Calculated properties

Formula, Symmetry, Case, Functional, Remark, Result, expt.
tetragonal TcBe16Sn8Ge7As32, P-4, -, DFT-r2SCAN, -, ΔHf -0.21 eV per atom, -
tetragonal SrCu2O2, I41/amd, -, DFT-r2SCAN, -, electronic dielectric constant 5.56; wavenumber of the lowest optical phonon at the Γ point 57 cm-1; wavenumber of the highest vibrational mode at the Brillouin zone center with TO–LO splitting 653 cm-1, -
cubic Ga8BiSb7, F-43m, -, r2SCAN+rVV10, -, V/N 28.8 Å³/atom, -
KMo3Te3, P63/m, (12-30) surface, r2SCAN+rVV10, -, vacuum work function 3.67 eV, -
orthorhombic Hf3CuN(011) surface, Cmcm, -, DFT-r2SCAN, -, surface energy σ 2.16 J/m^2, -
monoclinic ordered Zr0.5Ti2.5N2, C2/m, -, DFT-r2SCAN, -, ΔHf -1.59 eV per atom, -
monoclinic ordered In0.25Ga0.75N, Cm, -, DFT-r2SCAN, -, elastic shear modulus 92 GPa; E-modulus 235 GPa, -
monoclinic Zr2BeSi(10-1) surface, P21/m, -, DFT-r2SCAN, -, surface energy σ 1.67 J/m^2, -
Mn2NbS6, C2/m, -, DFT-HSE06, -, theoretical band gap 0.00 eV, -
B2 AuZn, -, -, DFT-r2SCAN, -, bulk modulus K 137 GPa, "bulk modulus = 138.4 GPa (single crystal, from measured elastic constants)"
tetragonal LaFeGe3, I4mm, -, DFT-r2SCAN, -, net magnetic moment μ 0.24 μ_B/atom, -
tetragonal ordered CaTe0.2S0.8, I4/mmm, -, DFT-HSE06, -, theoretical band gap 2.64 eV, -
orthorhombic VMoB2, Amm2, -, DFT-r2SCAN, -, net magnetic moment μ 0.00 μ_B/atom, -
trigonal WAlSi(11-21) surface, P3212, -, the study of adsorption in HSE06 (starting from r2SCAN's structures), -, HSE06 ΔE_ads(O) -1.166 eV, -
tetragonal Ta2W(102) surface, I4/mmm, -, DFT-r2SCAN, -, surface energy σ 3.07 J/m^2, -
Hf15WO32, P1, (010) surface, DFT-r2SCAN, may be polar, surface energy σ 1.76 J/m^2, -
orthorhombic ordered UGe1.5Si1.5, Pmmm, -, DFT-r2SCAN, -, bulk modulus K 99 GPa, -
SnO(SO4), C2/c, -, DFT-r2SCAN, -, ΔHf -1.51 eV per atom, -
Si3As4, P-43m, -, r2SCAN+rVV10, -, bulk modulus K 68 GPa, -
orthorhombic BaPbGeO4, P212121, -, DFT-HSE06, -, theoretical smallest valence-to-conduction band separation at the same k-point 4.81 eV; theoretical energy gap including spin-orbit interaction 4.42 eV, -
cubic copper vanadium selenide, P-43m, -, DFT-r2SCAN, -, density ρ 5.32 g/cc; E_coh per atom 3.88 eV per atom, -
monoclinic YAsTe3, P21/m, -, r2SCAN+rVV10, -, exfoliation energy 17.8 meV/Å²; non-dispersion part of the exfoliation energy 4.39 meV/Å², -
orthorhombic CeHf2N4, Cmcm, -, DFT-r2SCAN, -, bulk modulus K 216 GPa, -
wurtzite AlN, P63mc, -, DFT-r2SCAN, -, density ρ 3.27 g/cc; formation energy with respect to competing phases -1623 meV per atom; E_coh per atom 5.82 eV per atom, "density = 3.3 g/cm³ (ceramic, 99% purity), cohesive energy = 5.8 eV per atom (hexagonal, atomization energy from thermochemical data at 298 K)"
hexagonal MnBe2, P63/mmc, -, DFT-r2SCAN, -, lowest formation energy of an AB + BA antisite defect pair 2.31 eV, -
tetragonal HfCuGe(112) surface, I4/mmm, -, DFT-r2SCAN, -, adsorption energy E_ads of H at the r2SCAN level -0.404 eV, -
BaCa2MgSi2O8, P-3, -, DFT-r2SCAN, -, density ρ 4.09 g/cc; formation energy with respect to competing phases -8 meV per atom; E_coh per atom 6.11 eV per atom, -
tetragonal Tb4As3S, I4/mmm, -, DFT-r2SCAN, -, density ρ 7.74 g/cc; formation energy with respect to competing phases 0 meV per atom; D(EF) 0.20 per eV per atom, -
orthorhombic CaIrSn, Pnma, neutral missing Ca atom (VCa), DFT-r2SCAN, -, total magnetic moment difference (cell with one vacancy minus perfect cell) 0.00 μ_B, -
trigonal SrCa5O6, P-3m1, -, G₀W₀@r2SCAN (with r2SCAN's spin-orbit coupling added), -, "theoretical min. direct gap (G0W0, incl. SOC) 6.47 eV; theoretical Eg,dir − Eg (G0W0+SOC) 0.38 eV", -
tetragonal La2Bi, I4/mmm, -, r2SCAN+rVV10, -, net magnetic moment μ 0.31 μ_B/atom, -
CaZnGa6, P4/mmm, -, DFT-r2SCAN, -, density ρ 5.68 g/cc; formation energy with respect to competing phases 19 meV per atom; E_coh per atom 2.83 eV per atom; D(EF) 0.22 per eV per atom, -